Task: estimate the r2SCAN+rVV10 result for the (010) facet of Hf1 N4 Ti1 Zn2 (Pm).
Answer: ionization potential (semilocal DFT) 4.36 eV and electron affinity (semilocal DFT) 2.59 eV

Q: What does DFT-PBE give for Ta2RuPtSn2 (P-4m2)?
A: The theoretical density is 12.25 g cm⁻³, the decomposition energy (negative if stable) is -25 meV atom⁻¹ and the crystal binding energy relative to isolated atoms is 6.19 eV per atom.

Q: What does optB86b-vdW give for B1 I2 Sc2 (R$\bar{3}$m)?
A: The magnetic moment per atom is 0.00 μB/atom.

Q: What does r2SCAN+rVV10 give for Cu2 I3 Li1 (Cmc2$_1$)?
A: The magnetic moment per atom is 0.00 μB/atom.

Task: estimate the DFT-r2SCAN result for α-ScO(OH) (Pnma).
Answer: heat of formation -2.82 eV per atom
In experiments on ScO(OH) (orthorhombic), the formation enthalpy is -1093.3 kJ/mol (298 K).

Q: What does GW (G0W0@r2SCAN) give for Li2CdSiS4 (I-42m)?
A: The computed bandgap is 4.55 eV.
In the lab, Li2CdSiS4 (Pmn21) shows a band gap of 3.76 eV.

Task: estimate the DFT-r2SCAN result for B2 MnZn.
Answer: theoretical density 7.09 g cm⁻³, crystal binding energy relative to isolated atoms 2.46 eV per atom and N(E$_F$) 0.38 per eV per atom

Task: estimate the r2SCAN broken-symmetry total energies result for the NV defect (q = −1) in 3C-SiC with one Sn atom in a back position, strain components of 0%, 0% and +1%, and isotopic fractions of 2.1% carbon-13 and 2.2% silicon-29.
Answer: singlet-minus-triplet energy difference 0.16 eV

Task: estimate the DFT-r2SCAN result for stishovite (SiO$_2$) (P4$_2$/mnm).
Answer: heat of formation -2.88 eV per atom
In the lab, it shows a formation enthalpy of -874.4 kJ/mol (stishovite, 298 K).

Q: What does the study of a defect (r2SCAN, against HSE06's band edges, with one trapped carrier's self-interaction removed) give for Be on Al's site in AlSbO4 (P-421m)?
A: The mid-gap defect formation energy in the most favourable chemical-potential limit is 2.02 eV.

Q: What does DFT-r2SCAN give for Cd2 O7 Ta2 (Fd$\bar{3}$m)?
A: The magnetic moment per atom is 0.00 μB/atom.

Q: What does r2SCAN+rVV10 give for Cd4SiTe6 (Cc)?
A: The theoretical density is 5.81 g cm⁻³, the decomposition energy (negative if stable) is 9 meV atom⁻¹ and the crystal binding energy relative to isolated atoms is 2.68 eV per atom.